Simulation summary

r²SCAN+rVV10 predicts that a 2D form of PbSnSe3 (lead tin selenide) (P3m1, #156) (2 layers) has a density of states N(E) averaged over approximately E_F ± 0.2 eV of 0.262 states/eV per atom.
HSE06 gives a 2D form of Al3 Ga1 S1 Se1 Te2 (remark: doubtful) an electron affinity χ of 3.39 eV.
r2SCAN gives Zr2Ta5C7 (zirconium tantalum carbide) (P-1, #2) a density of states N(E) averaged over approximately E_F ± 0.4 eV of 0.280 states/eV per atom.
PET-OMat-S (machine-learned potential) gives the (11-20) surface plane of LuF3 (lutetium fluoride) (P-3m1, #164) (3.9 Å film) a surface energy σ of 0.16 J/m2.
HSEsol gives neutral interstitial Si (Si(i)) in ordered Sr0.75Ca0.25Si2 (R32, #155) (24-atom cell) a computed highest occupied to lowest unoccupied eigenvalue gap of 0.164 eV.
AM05 gives the (11-20) surface of ZrNbN2 (P-6m2) (6.1 Å film) (remark: doubtful: it includes the strain energy of another functional's geometry) a surface energy σ of 2.71 J/m2.
PET-OMAD-S (machine-learned potential) gives Hg1 Se3 Te2 Zn4 (R3m, #160) a cell volume per atom of 25.7 Å³/atom.
PBEsol predicts that HfZr (P-3m1) has a formation energy from the elements of 0.01 eV/atom.
LDA gives HfWO4 (hafnium tungsten oxide) (Cmmm, #65) a density of states N(E) averaged over approximately E_F ± 0.2 eV of 0.738 states/eV per atom.
r2SCAN predicts that tetragonal perovskite PbVO3 has a density of states N(E) averaged over approximately E_F ± 0.4 eV of 0.091 states/eV per atom, a spin polarization around the Fermi energy of 99.86 % and a highest spin magnetic moment among all atomic sites of 0.712 μB.
HSE06 predicts that the (010) surface plane of Ge1 N2 O1 Si1 (Cm, #8) (6.0 Å film) has an electron affinity χ of 4.31 eV.
PBEsol predicts that a neutral Lu monovacancy (V(Lu)) in CsCl-type MgLu (32-atom cell, Mg-rich) (remark: doubtful: it includes the strain energy of another functional's geometry) has a defect formation energy of 1.55 eV.
Experiment gives Hf0.5Ti0.5O2 (orthorhombic, Pbcn) an optical gap of 3.42 eV (film, as deposited, indirect allowed transition, XPS Hf:Ti 0.48:0.52, optical absorption). HSE06 predicts that the (100) surface plane of ordered Hf0.5Ti0.5O2 (Pmma, #51) (5.8 Å film) has a computed bandgap of 3.84 eV.
When bulk AlN (phase not stated) is measured, the band gap is 6.2 eV (extrapolated to 0 K, Varshni fit). PBEsol gives the (0001) surface plane of layered hexagonal AlN (12.6 Å film) a computed bandgap of 3.41 eV.
rev-vdW-DF2 gives a neutral single vacancy (V(C)) (site 1 of 2) in hexagonal graphite (C) (48-atom cell) (remark: doubtful) a cell spin magnetic moment of 0.484 μB and a highest spin magnetic moment among all atomic sites of 0.077 μB.
LDA gives the (100) surface plane of V2RuCoGe2 (vanadium ruthenium cobalt germanide) (Pmn21, #31) (9.4 Å film) a computed bandgap of 0.00 eV.
HSE06@PBE predicts that the (001) surface plane of α-ZnP2 (9.2 Å film) has an ionization potential of 5.51 eV.
PET-MAD-S 1.6+D3(BJ) (machine-learned potential) predicts that YInSc5N7 (yttrium indium scandium nitride) (Cm, #8) has an arithmetic mean of the Voigt and Reuss shear moduli of 142.3 GPa, a Young's modulus E in the Hill approximation of 340.1 GPa, a maximum phonon frequency at Γ (simulation cell) of 642.5 1/cm, a ΔE_mix vs. C2/m Y2Sc5N7 and C2/m In2Sc5N7 of 0.606 meV atom⁻¹, a Poisson's ratio (Hill) of 0.195 and an aggregate compressional wave velocity V_P of 8.435 km s⁻¹.
PBE predicts that a neutral Zn monovacancy (V(Zn)) (site 5 of 6) in ordered ZnSe0.5Te0.5 (P3m1, #156) (36-atom cell) has a mean radial shift ⟨Δr⟩ of the defect's first neighbours (negative if inward) of -0.195 Å and a maximum host-atom displacement Δr_max of 0.212 Å.
optB88-vdW gives HfTiSi4 (F222) (remark: doubtful: it includes the strain energy of another functional's geometry) a ΔE_mix vs. Fddd TiSi2 and Fddd HfSi2 of 23.98 meV atom⁻¹.
PET-MAD-S 1.6 (machine-learned potential) predicts that the (11-20) surface of BAlNP (R3m) (6.3 Å film) has a surface energy σ of 1.54 J/m2.
PET-OMAD-S (machine-learned potential) predicts that the (110) surface plane of chalcopyrite ZnSnP2 (I-42d, #122) (8.0 Å film) has a surface energy σ of 0.80 J/m2.
When Ga2O3 (C2/m) is measured, the band gap is 4.85 eV (beta, monoclinic). HSE06@PBE gives beta-Ga2O3 a computed bandgap of 4.01 eV.
MACE-MPA-0 (machine-learned potential) predicts that the (11-20) surface plane of As1 Be1 Ge1 P1 (R3m, #160) (5.7 Å film) has a surface energy σ of 0.63 J/m2.